First-principles data

Within r2SCAN, at 300 K with vibrations, hexagonal Zr5Ir3N (#193) is found to have a vibrationally corrected r²SCAN volume at 300 K of 17.30 Å3/atom.
tetragonal K2HgSiSe4 (#121) was studied in r2SCAN+rVV10, at 300 K with vibrations, where its vibrationally corrected r²SCAN volume at 300 K equals 27.35 Å3/atom.
Within r2SCAN, at 300 K with vibrations, tetragonal Co4BeGaSi2 (#123) is found to have a vibrationally corrected r²SCAN volume at 300 K of 10.38 Å3/atom.
hexagonal YSiB (#187) was studied in r2SCAN, at 300 K with vibrations, where its vibrationally corrected r²SCAN volume at 300 K equals 15.26 Å3/atom.
monoclinic NdTaO4 (neodymium orthotantalate) (#15) was studied in r2SCAN, at 300 K with vibrations, where its vibrationally corrected r²SCAN volume at 300 K equals 13.43 Å3/atom. Experiment gives NdTaO4 (C2/c) a volume of 13.06 Å³/atom (diffraction).
Within r2SCAN, at 300 K with vibrations, matlockite-type strontium fluoride chloride is found to have a vibrationally corrected r²SCAN volume at 300 K of 20.23 Å3/atom. Experimentally, it has a volume of 19.74 Å³/atom (diffraction).
Within r2SCAN, at 300 K with vibrations, orthorhombic NaLuSiO4 (#62) is found to have a vibrationally corrected r²SCAN volume at 300 K of 12.77 Å3/atom.
tetragonal DyPt2Ga2 (#129) was studied in r2SCAN, at 300 K with vibrations, where its vibrationally corrected r²SCAN volume at 300 K equals 18.35 Å3/atom.
Within r2SCAN+rVV10, at 300 K with vibrations, orthorhombic KNaTe (#62) is found to have a vibrationally corrected r²SCAN volume at 300 K of 34.09 Å3/atom. When it is measured, the volume is 33.78 Å³/atom (diffraction).
zircon-type yttrium orthophosphate was studied in r2SCAN, at 300 K with vibrations, where its vibrationally corrected r²SCAN volume at 300 K equals 12.06 Å3/atom. When it is measured, the volume is 11.94 Å³/atom (diffraction).